Simulation summary

- NaZn2GaTe4 (space group I-42m): r2SCAN+rVV10 shear modulus 13 GPa, Young's modulus 34 GPa
- Pd3B (space group Pnma): r2SCAN shear modulus 56 GPa, Young's modulus 154 GPa
- baddeleyite-type NbON (space group P21/c): r2SCAN+rVV10 shear modulus 126 GPa, Young's modulus 328 GPa
- FeB-type PtY (space group Pnma): r2SCAN shear modulus 35 GPa, Young's modulus 96 GPa
- Co16Hf6Ge7 (space group Fm-3m): r2SCAN+rVV10 shear modulus 112 GPa, Young's modulus 281 GPa
- Ta2ThO7 (space group C2/m): r2SCAN shear modulus 58 GPa, Young's modulus 158 GPa
- AsSe2 (space group C2): r2SCAN+rVV10 shear modulus 9 GPa, Young's modulus 22 GPa
- CuKO (space group I4/mmm): r2SCAN+rVV10 shear modulus 16 GPa, Young's modulus 42 GPa
- ZrAg2Sr2S5 (space group C2/m): r2SCAN shear modulus 31 GPa, Young's modulus 80 GPa
- Ba3SiO (space group Pnma): r2SCAN shear modulus 22 GPa, Young's modulus 56 GPa
- Sn4Ni15V (space group P4/mmm): r2SCAN shear modulus 93 GPa, Young's modulus 241 GPa
- BiScCa (space group I4/mmm): PBEsol shear modulus 28 GPa, Young's modulus 71 GPa
- RhCeSb (space group Pnma): r2SCAN+rVV10 shear modulus 41 GPa, Young's modulus 108 GPa
- Nb19ZrBa8O36 (space group P4/mmm): r2SCAN shear modulus 115 GPa, Young's modulus 288 GPa
- BiAuPd2 (space group Pmma): r2SCAN+rVV10 shear modulus 25 GPa, Young's modulus 70 GPa
- Ag3Mg2 (space group I4/mmm): r2SCAN+rVV10 shear modulus 22 GPa, Young's modulus 60 GPa
- TaTiGaO6 (space group P42nm): r2SCAN+rVV10 shear modulus 116 GPa, Young's modulus 299 GPa
- GaAu2Ca (space group Pnma): r2SCAN shear modulus 26 GPa, Young's modulus 70 GPa
- MoGe2 (space group P6222), no spin: r2SCAN shear modulus 117 GPa, Young's modulus 288 GPa
- NiNd2Sb4 (space group P-4m2): r2SCAN+rVV10 shear modulus 39 GPa, Young's modulus 99 GPa
- Hg3Sr4Sb (space group I4/mmm): r2SCAN shear modulus 19 GPa, Young's modulus 49 GPa
- B2 FeV: r2SCAN shear modulus 94 GPa, Young's modulus 221 GPa; vs measured: shear modulus 65.6 GPa (ultrasonic pulse-echo)
- YSi2 (space group Cmcm): r2SCAN shear modulus 57 GPa, Young's modulus 140 GPa
- AgSb4Se7 (space group P-3m1): r2SCAN+rVV10 shear modulus 18 GPa, Young's modulus 47 GPa
- SnZnNi2 (space group Fm-3m): r2SCAN shear modulus 41 GPa, Young's modulus 113 GPa
- Fe3HoGe2 (space group P63/mmc): r2SCAN shear modulus 58 GPa, Young's modulus 150 GPa
- Rb8Li8Mg7CrO16 (space group P1): r2SCAN shear modulus 21 GPa, Young's modulus 55 GPa
- FeOCl-type TiNI: r2SCAN+rVV10 shear modulus 33 GPa, Young's modulus 81 GPa
- DyRu2Si2 (space group I4/mmm): r2SCAN shear modulus 87 GPa, Young's modulus 223 GPa
- FeSi-type RuSi (space group P213): r2SCAN shear modulus 114 GPa, Young's modulus 291 GPa
- Hf3YN4 (space group P63/mmc): r2SCAN shear modulus 163 GPa, Young's modulus 400 GPa
- OsRb4O4 (space group C2/m): r2SCAN shear modulus 15 GPa, Young's modulus 39 GPa